formula, symmetry, case, method, remark, result, measured
Co2Ag2Cu3, "R3m, no. 160", pressure: 9 GPa, PBEsol+DMFT, -, largest long-lived d-shell local moment in the paramagnetic state 1.103 μ_B; maximum short-time (τ = 0) d-shell moment 1.690 μ_B; quasiparticle mass enhancement 2.918, -
KIrTe2, "R-3m, no. 166", -, HSE06, -, heat of formation -0.71 eV/atom, -
BaPdS2O, "Cmcm, no. 63", -, r2SCAN+D3(BJ)-ATM, -, electronic density of states near the Fermi level (within about 0.2 eV) 0.441 states/eV per atom, -
CH7P7O4, "Pc, no. 7", -, rVV10, without LO-TO splitting, highest-frequency Γ mode without LO–TO splitting 2357 cm⁻¹, -
CaPt2AlSi, P4/nmm, -, MS-B86bl, -, heat of formation -1.00 eV/atom, -
Cu2GaFeO4, P-6m2, +2.25% shear strain between [1-100] and [0001], r2SCAN, -, maximum site-projected spin moment 4.030 μ_B; total energy per atom referenced to zero strain 0.493 meV/atom; shear stress τ 0.595 GPa, -
VReNbS6, "Cm, no. 8", -, LDA, -, electronic density of states near the Fermi level (within about 0.2 eV) 0.440 states/eV per atom, -
TaNbO5, "Pm, no. 6", pressure: 10 GPa, PBEsol, -, theoretical lowest direct bandgap 3.082 eV, -
zircon-type scandium vanadate, "I41/amd, no. 141", "(110) biaxial strain, ε = -1.5%", HSE06, -, theoretical lowest direct bandgap 4.291 eV; total energy per atom referenced to zero strain 4.054 meV/atom; mean biaxial stress (tension positive) -3.556 GPa, "unstrained ScVO4 (I41/amd): optical gap 3.49 eV (77 K, lowest band of the luminescence excitation spectrum)"
Mg3Au4Al, "I4/mmm, no. 139", -, HSE06, -, electronic density of states near the Fermi level (within about 0.2 eV) 0.211 states/eV per atom, -
cubic PbVO3, -, -, r2SCAN+rVV10, -, magnetization M 0.20 μB per atom, -
Cu2MgSnS2Se2, "C2, no. 5", -, HSE06, -, theoretical lowest direct bandgap 1.239 eV, -
BaLuCuFeO5, "P4mm, no. 99", -, PBEsol, not the ground state, cell volume per atom 12.2 Å³ per atom, volume 12.58 Å³/atom (diffraction)
TaTiMoPd, "P4mm, no. 99", -, r2SCAN, -, cell volume per atom 16.2 Å³ per atom, -
Y6AlN7, I4/mmm, -, mBEEF, -, theoretical bandgap energy 0.69 eV, -
Zr2PtPd3Si4, P-4m2, -, PBEsol, -, heat of formation -0.83 eV/atom, -
Mg6Pd2AlGa, Pmm2, -0.5% uniaxial strain along [010], vdW-DF-cx, -, electronic density of states near the Fermi level (within about 0.2 eV) 0.370 states/eV per atom, -
ZrNiGe, "P4/nmm, no. 129", -, BLYP, -, heat of formation -0.64 eV/atom, -
Pt4AgPdPb2, I4/mmm, -, PBEsol+DMFT, -, largest long-lived d-shell local moment in the paramagnetic state 0.040 μ_B; maximum short-time (τ = 0) d-shell moment 0.711 μ_B; quasiparticle mass enhancement 1.014, -
Fr3RbCu4, "Pmmm, no. 47", with the lattice vectors of Fr3RbAu4, PBEsol, -, bulk modulus 10 GPa, -
C7H4Cl2O, "P21, no. 4", "(001) biaxial strain, ε = -3%", r2SCAN+D3(BJ), -, CBM effective mass 2.95 m_0, -
SmNi3B2, "P6/mmm, no. 191", -, rMS-RPBEl, -, electronic density of states near the Fermi level (within about 0.2 eV) 1.167 states/eV per atom; spin polarization near the Fermi level 60.58 %; maximum site-projected spin moment 5.388 μ_B, -
UAu2, Cmmm, +3% biaxial strain in the (001) plane, r2SCAN-L, "doubtful: the cells may be in different spin or electronic states, so their differences needn't come from the stated change", electronic density of states near the Fermi level (within about 0.4 eV) 1.199 states/eV per atom; maximum site-projected spin moment 2.917 μ_B, "unstrained UAu2 (P6/mmm): ordered moment 1 μB (for U, 2 K, magnetometry and neutron diffraction)"
VZrInAl, P4mm, -, RPA@r2SCAN, -, heat of formation -0.21 eV/atom, -
TiRu2Si, Fm-3m, -, TM, -, theoretical bandgap energy 0.00 eV, band gap 0.24 eV (polycrystal)
BaCaMg4P4, "Cmme, no. 67", -, PET-MAD-S 1.6 (machine-learned potential), without LO-TO splitting, highest-frequency Γ mode without LO–TO splitting 407 cm⁻¹, -
Y3PtCd2, "P-3m1, no. 164", -, MACE-MPA-0 (machine-learned potential), -, heat of formation -0.62 eV/atom, -
C10H10Br4N2Pt, "C2/m, no. 12", -, evGW0@r2SCAN, -, theoretical bandgap energy 2.84 eV, -
Cu4InGaAl2S8, "Amm2, no. 38", -, r2SCAN, -, lattice parameter along the a axis 7.538 Å; lattice parameter b 7.530 Å; c 10.73 Å; density 4.083 g cm⁻³; mean nearest-neighbour distance 2.290 Å; shortest In–X distance (X in the first shell) 2.464 Å, -
triuranium octoxide, "P-62m, no. 189", relaxed from orthorhombic Amm2, PBEsol, -, magnetization M 0.18 μB per atom, -
YLu2NbO7, Cmcm, -, PBEsol, -, heat of formation -3.41 eV/atom, -
SRO, "P63mc, no. 186", pressure: 20 GPa, HSE06, -, theoretical bandgap energy 0.00 eV, "SrRuO3 (Pnma) at ambient pressure: band gap 0 eV (a metal, no gap)"